First-principles data

H3 I1 S1 (space group R3m, rhombohedral); r2SCAN+D3(BJ) (remark: doubtful: it relaxed to a cell whose proportions differ from the given one's by over 8%); atomic volume 18 Å³ per atom
ordered Ge0.125Si0.875 (space group P-4m2, tetragonal), +1.5% biaxial strain in the (001) plane; DFT (r2SCAN); atomic volume 21 Å³ per atom
Cd1 O3 Si1 (space group R-3, rhombohedral); DFT-PBEsol; atomic volume 10 Å³ per atom; vs experiment: Cd1 O3 Si1 (P21/c): volume 12.62 Å³/atom (293 K, diffraction)
O3 S1 Zn4 (space group I-42m, tetragonal), at 12 GPa; DFT (r2SCAN); atomic volume 12 Å³ per atom
M'-YTaO4 (space group P2/c, monoclinic), -1% biaxial strain in the (100) plane; CHGNet 0.3.0 (machine-learned potential); atomic volume 13 Å³ per atom; vs experiment: unstrained YTaO4 (P2/c): volume 12.22 Å³/atom (diffraction)
GaAlAsSb (space group Pmc21), -0.5% biaxial strain in the (100) plane; PET-MAD-S 1.6+D3(BJ) (machine-learned potential); atomic volume 25 Å³ per atom
Cd2Be2S3Se (space group R3m); r2SCAN+rVV10; atomic volume 20 Å³ per atom
Mo3 Ta1 W2 (space group Cmm2, orthorhombic); EAM (force field); atomic volume 16 Å³ per atom
N1 Sc2 Ti1 Zn1 (space group P4/mmm, tetragonal); PET-OMat-S (machine-learned potential); atomic volume 16 Å³ per atom
Ca1 Ga1 Ge1 Rh3 (space group P-6m2, hexagonal); hybrid DFT (HSE06); atomic volume 17 Å³ per atom
NbWSiC3 (space group P3m1), +1.6% biaxial strain in the (10-10) plane; hybrid DFT (HSE06); atomic volume 13 Å³ per atom
C1 Ge1 Si2 (space group P-4m2, tetragonal), at 10 GPa; DFT-PBEsol; atomic volume 14 Å³ per atom